PET-OMat-S (machine-learned potential) predicts that Mn2Fe9Co (#187) has a mean atomic volume of 10.2 Å3/atom.
rev-vdW-DF2 gives titanium ditelluride (#186) a mean atomic volume of 27.0 Å3/atom. Experimentally, TiTe2 (P-3m1) has a volume of 26.76 Å³/atom (diffraction).
PET-OMat-S (machine-learned potential) predicts that Ba5Ga5Sn (#187) (biaxial ε∥ = -1.2%, (0001) plane) has a ΔE vs. the undeformed cell of 1.554 meV/atom and a direction-averaged in-plane stress σip (positive for tension) of -0.674 GPa.
evGW@r2SCAN gives Pb3GeSe4 (#139) a calculated minimum direct band gap of 0.557 eV and an optical transition energy (median) of 2.770 eV.
GGA-PBEsol gives Pb2ZnNSb (#11) (remark: doubtful) a D(E) averaged from about 0.2 eV below to about 0.2 eV above EF of 0.343 states/eV per atom.
HSE predicts that Hf6ZnBi2 (P-62m) has a formation energy of -0.26 eV atom⁻¹.
HSE predicts that Hf2OsIn (P4/mmm) has a frequency of the lowest Γ-point optical mode (negative values denote imaginary frequencies) of 60.60 1/cm.
PET-OMAD-S+D3(BJ) (machine-learned potential) gives Ag2LiSbS4 (#121) a frequency of the lowest Γ-point optical mode (negative values denote imaginary frequencies) of 42.59 1/cm.
GGA-PBEsol gives TaTi3C2Ge2 (#25) (uniaxial [001] strain of -1.6%) a spectral reflectance at 589 nm of 50.19 %, a real part of the complex refractive index at 589 nm of 3.812, a k (589 nm) of 2.730, a real part of the complex refractive index at 193 nm of 1.611 and a k (193 nm) of 2.552.
PET-OMat-S (machine-learned potential) gives Mn2Hf3Si4 (#12) a frequency of the lowest Γ-point optical mode (negative values denote imaginary frequencies) of 91.22 1/cm.
GGA-PBEsol gives La2NiPdZn (#44) a D(E) averaged from about 0.2 eV below to about 0.2 eV above EF of 0.791 states/eV per atom.
HSE predicts that Ge8H26Al2N4 (#2) has a calculated minimum direct band gap of 4.712 eV and a hole effective mass mh* harmonically averaged over directions of 2.474 m₀.
r²SCAN gives CaAu5Si2 (#71) (uniaxial [010] strain of -1%) a lattice parameter a of 4.274 Å, a cell parameter along the b axis of 7.065 Å, a unit-cell edge length c of 10.07 Å, a mass density of 11.81 g cm⁻³, a mean NN distance of 2.502 Å and a distance from calcium to the closest atom in its first coordination shell of 3.321 Å.
v2-sregTM predicts that Ti4InPbN2 (P-6m2) has a D(E) averaged from about 0.2 eV below to about 0.2 eV above EF of 0.646 states/eV per atom.
Stillinger-Weber (force field) gives ordered HgS0.2Se0.2Te0.6 (#160) (remark: without LO-TO splitting) a top zone-centre optical mode of 319 1/cm.
HSE06+D3 predicts that Ga2TeSe (P-6m2) has a mass density of 5.162 g cm⁻³, a mean NN distance of 2.506 Å, a lattice parameter a of 3.924 Å, a unit-cell edge length c of 16.70 Å and a Ga-site bond length averaged over the 4 nearest neighbours of 2.536 Å.
GGA-PBEsol gives LuAl2 (#191) a D(E) averaged from about 0.2 eV below to about 0.2 eV above EF of 0.357 states/eV per atom and an average band velocity magnitude at EF of 6.309 10⁵ m/s.
BLYP predicts that NaBaTiBiO6 (#216) (biaxial ε∥ = -1%, (001) plane) (remark: doubtful) has a hole effective mass mh* harmonically averaged over directions of 1.369 m₀.
GGA-PBEsol predicts that hematophanite (Pb4Fe3O8Cl) (pressurized to 3 GPa) has a total magnetic moment per atom of 0.69 μ_B/atom.
M08-HX gives BTe (#42) (remark: doubtful: the k-points may have missed a band edge, or a crossing of bands) a calculated band gap Eg of 3.82 eV.
r²SCAN predicts that copper germanium sulfide (#8) has a mean atomic volume of 18.5 Å3/atom.
SCAN+rVV10 predicts that BaInAlO4 (#107) has a mean atomic volume of 12.9 Å3/atom.
GGA-PBEsol predicts that ordered CdS0.6Te0.4 (#44) (biaxial ε∥ = +1.5%, (010) plane) has a calculated minimum direct band gap of 0.234 eV.
r²SCAN gives Si13C (Imm2) (at 5 GPa) a mean atomic volume of 17.7 Å3/atom.